DFT results

Within MACE-MPA-0 (machine-learned potential), Ni₂LaSiN (space group Cmcm) is found to have an E_form of -0.8 eV atom⁻¹. Ir₄Ru₅Nb₃ (space group Pmmm) (lattice parameters set to Nb₃Ru₅Co₄ values) was studied in MACE-MPA-0 (machine-learned potential), where its compression modulus equals 490 GPa. Within DFT-PBEsol, Al₂NiPt (space group I4̄m2) is found to have a compression modulus of 186 GPa. TiPd3 (space group I4/mmm) (on the lattice of VPd3) was studied in DFT-PBEsol, where its ⟨dNN⟩ equals 2.697 Å and its average distance from the Ti site to its 12 nearest neighbors equals 2.706 Å. Within DFT (r2SCAN), GaZnMg₄ (space group P4/mmm) is found to have a length of lattice vector a of 3.252 Å, a c lattice constant of 11.04 Å, a mass density of 3.305 g/cc, a ⟨dNN⟩ of 2.843 Å, a min. Zn–1NN distance of 2.826 Å and a distance from Zn to its farthest first-shell neighbor of 2.826 Å. WVSiC₃ (space group P3m1) was studied in PBEsol+DMFT, where its largest long-lived d-shell local moment in the paramagnetic state equals 0.126 Bohr magnetons, its largest instantaneous d-electron local moment equals 1.685 Bohr magnetons and its quasiparticle mass renormalisation equals 1.087. Within DFT (r2SCAN), Ti₂ZrHfO₈ (space group Cm) (biaxially strained by -0.8% in the (001) plane) is found to have a conduction-band effective mass of 0.92 mₑ. Ag₃PSe₄ (space group Pmn2₁) was studied in HLE17, where its calculated Eg equals 1.0 eV. GaFe₆Ge (space group P4/mmm) was studied in LAK, where its magnetization M equals 1.9 μ_B/atom. Within HSE12s+SOC, TaAlN₂O (space group P4mm) (pressure: 10 GPa) is found to have a conduction-band effective mass of 0.53 mₑ. Within SCAN, Bi₂HfSb (space group Cmc2₁) is found to have an electronic density of states near the Fermi level (within about 0.2 eV) of 0.451 states/eV per atom. Within DFT (r2SCAN), WO₃ (space group Pbcn) (pressure: 8 GPa) (remark: doubtful: the result may have an error that comes from the set-up or the analysis) is found to have a harmonic average of the effective mass of holes over crystal directions of 2.092 mₑ. Within DFT-PBEsol, Ni₃Pd₃Co₂ (space group Pmmm) is found to have an isotropic aggregate VP of 5.691 km/s, an aggregate shear-wave velocity VS of 2.992 km/s and a Debye temperature from elastic constants of 433.6 K. Within DFT (r2SCAN), IrFe₂ (space group C2/m) is found to have a calculated Eg of 0.0 eV. Within GFN1-xTB (tight binding), Ga₃PAs₂ (space group P3̄m1) (lattice parameters set to In₃PAs₂ values) is found to have an arithmetic mean of the Voigt and Reuss shear moduli of 27.72 GPa, a modulus of elasticity (Hill average) of 73.17 GPa, a single-crystal elastic constant C11 of 103.8 GPa, a single-crystal elastic constant C12 of 50.18 GPa, a single-crystal elastic constant C13 of 49.54 GPa and a single-crystal elastic constant C33 of 103.3 GPa. Within hybrid DFT (HSE06), IrFeCaGe₂ (space group I4̄m2) is found to have a magnetization M of 0.6 μ_B/atom. PtSr₂H₄ (space group I4/mmm) was studied in DFT-PBEsol, where its lowest optical phonon frequency at Γ (imaginary shown as negative) equals 84.86 cm-1. Within r2SCAN+D3(BJ), CaH₂ (space group P4₂/mnm) is found to have a volume of 15 Å³/atom. In experiments on CaH2 (Pnma), the volume is 11.98 Å³/atom (diffraction). Within SCAN, LaGe₄C₄ (space group P6̄m2) (remark: doubtful: it includes the strain energy of another functional's geometry) is found to have an E_form of 0.7 eV atom⁻¹. Within DFT-PBEsol, Bi₂AuAgSr₂ (space group P4̄m2) ([100] axis strained uniaxially by +1%) is found to have a volume of 29 Å³/atom. NbPt3 (space group Pm-3m) (+0.75% uniaxial strain along [001]) was studied in SOGGA, where its volume equals 15 Å³/atom. Experiment gives unstrained NbPt3 (P21/m) a volume of 15.35 Å³/atom (diffraction). Cu₂Ru (space group Cmcm) was studied in MACE-MPA-0 (machine-learned potential), where its arithmetic mean of the Voigt and Reuss shear moduli equals 53.95 GPa, its modulus of elasticity (Hill average) equals 147.2 GPa, its Poisson's ratio (Hill) equals 0.364, its isotropic aggregate VP equals 5.036 km/s, its aggregate shear-wave velocity VS equals 2.327 km/s and its Debye temperature from elastic constants equals 334.7 K. AgC₂N₃ (space group Cmcm) was studied in DFT (r2SCAN), where its volume equals 14 Å³/atom. Experimentally, AgC2N3 (Pnma) has a volume of 14.53 Å³/atom (diffraction). Mn3B (space group I-42m) was studied in MACE-MPA-0 (machine-learned potential), where its lowest optical phonon frequency at Γ (imaginary shown as negative) equals -75.96 cm-1.